Simulation summary

r2SCAN meta-GGA run on Pt12Cu3Ga in P4/mmm finished: volume = 15 Å3/atom
r2SCAN meta-GGA run on intermetallic V3Ni4Pt4 in Immm finished: volume = 13 Å3/atom
r2SCAN meta-GGA run on BaSr4 in C2/m finished: volume = 58 Å3/atom
r2SCAN meta-GGA run on intermetallic FeNiPd6 in P4/mmm finished: volume = 14 Å3/atom
r2SCAN meta-GGA run on anti-ReO3 copper nitride finished: volume = 14 Å3/atom [experiment: volume = 13.87 Å³/atom (diffraction)]
r2SCAN meta-GGA run on intermetallic Au2SnBi in Pm finished: volume = 23 Å3/atom
r2SCAN meta-GGA run on intermetallic La2Ag3AuAl4 in P-4m2 finished: volume = 21 Å3/atom
r2SCAN+rVV10 run on AgV4Te8 in R-3m finished: volume = 27 Å3/atom
r2SCAN+rVV10 run on Rb2AsI5 in I4mm finished: volume = 45 Å3/atom
r2SCAN meta-GGA run on Sc3SiC3 in Cmcm finished: volume = 13 Å3/atom
r2SCAN meta-GGA run on Li2MgRhO4 (lithium magnesium rhodium oxide) in P2/m finished: volume = 9 Å3/atom
r2SCAN+rVV10 run on C6N3S2F8 in P-1 finished: volume = 13 Å3/atom [experiment: volume = 13.54 Å³/atom (173 K, diffraction)]
r2SCAN meta-GGA run on Ag5SeF4 in I4/m finished: volume = 16 Å3/atom
r2SCAN+rVV10 run on Cs3Ag3Sb2 (cesium silver antimonide) in R-3m finished: volume = 36 Å3/atom
r2SCAN meta-GGA run on intermetallic Pd4CuZn5 in P4/mmm finished: volume = 14 Å3/atom
r2SCAN meta-GGA run on intermetallic Pd2Cu5Ag in I4/mmm finished: volume = 13 Å3/atom
r2SCAN+rVV10 run on KYZnCl6 (potassium yttrium zinc chloride) in P-31c finished: volume = 28 Å3/atom
r2SCAN meta-GGA run on LaRh3Pd2 in P6/mmm finished: volume = 18 Å3/atom
r2SCAN+rVV10 run on Cd2PdCl6 (cadmium palladium chloride) in C2/c finished: volume = 26 Å3/atom
r2SCAN meta-GGA run on intermetallic Zn8In in I4/mmm finished: volume = 16 Å3/atom
r2SCAN+rVV10 run on C11H7N5 in Cc finished: volume = 10 Å3/atom [experiment: volume = 10.52 Å³/atom (180 K, diffraction)]
r2SCAN meta-GGA run on Hf6CoIn2 in P-62m finished: volume = 21 Å3/atom
r2SCAN meta-GGA run on intermetallic Ti2Fe3Zn in P6_3/mmc finished: volume = 13 Å3/atom
r2SCAN meta-GGA run on SnV2O6 (tin vanadium oxide) in P-31m finished: volume = 10 Å3/atom
r2SCAN meta-GGA run on RbPtWO6 in Imma finished: volume = 15 Å3/atom
r2SCAN meta-GGA run on intermetallic BaIn2Sn3 in C2/m finished: volume = 30 Å3/atom
r2SCAN meta-GGA run on ordered La2In0.75Ga0.25 in Cmc2_1 finished: volume = 32 Å3/atom
r2SCAN meta-GGA run on intermetallic MgZr2Ir2 in Immm finished: volume = 19 Å3/atom
r2SCAN meta-GGA run on NiAl6Ge2 (nickel aluminum germanide) in P-62m finished: volume = 16 Å3/atom
r2SCAN+rVV10 run on (NH4)4(UO2)2(C2O4)3(SCN)2·2H2O in P-1 finished: volume = 10 Å3/atom
r2SCAN meta-GGA run on intermetallic La2Ni5Zn5 in Pmmm finished: volume = 16 Å3/atom
r2SCAN meta-GGA run on Ca2CoRh4B4 in Fmmm finished: volume = 13 Å3/atom